## PbRu3O8 (Cmmm), -0.5% biaxial strain in the (001) plane
DFT-PBEsol results
near-Fermi-level density of states (DOS, window half-width ≈ 0.4 eV): 0.576 states/eV per atom

## CdCl2-type nickel chloride
rev-vdW-DF2 results
average volume per atom: 19 A^3/atom
measured: volume = 20.31 Å³/atom (diffraction)

## zinc-blende copper(I) bromide, under biaxial strain of +2% in the (111) plane
GFN1-xTB (tight binding) results
average volume per atom: 25 A^3/atom
measured: unstrained CuBr (F-43m): volume = 23.03 Å³/atom (diffraction)

## YInGa2O6 (Cm), -2.4% uniaxial strain along [100]
PET-OMAD-S (machine-learned potential) results
ΔE vs. the undeformed cell: 2.441 meV atom⁻¹
uniaxial stress (+ tensile, − compressive): -2.584 GPa

## CsPtNiF₅ (Imma, No. 74)
PBE+U results
maximum spin magnetic moment on a single atom: 1.830 μ_B

## Ga₄Al₄Sb₃As₅ (Pm, No. 6)
DFT-PBEsol results
theoretical density: 4.694 g cm⁻³
average nearest-neighbor distance: 2.489 Å
unit-cell parameter a: 7.133 Å
b: 4.124 Å
cell parameter along the c axis: 13.55 Å
interaxial angle β in the conventional cell: 90.02 degrees

## Sn₂PtS₅Se (Cm, No. 8)
SevenNet-0+D3(BJ) (machine-learned potential) results
polycrystalline shear modulus in the Voigt-Reuss-Hill approximation: 18.50 GPa
Young's modulus (Voigt–Reuss–Hill average): 48.62 GPa
Poisson's ratio (Hill): 0.314

## W₃Mo₅N₈ (Cm, No. 8), under biaxial strain of +1% in the (001) plane
DFT-PBEsol results
unit-cell parameter a: 9.948 Å
b: 5.732 Å
cell parameter along the c axis: 5.627 Å
theoretical density: 11.83 g cm⁻³
average nearest-neighbor distance: 2.146 Å
min. W–1NN distance: 2.110 Å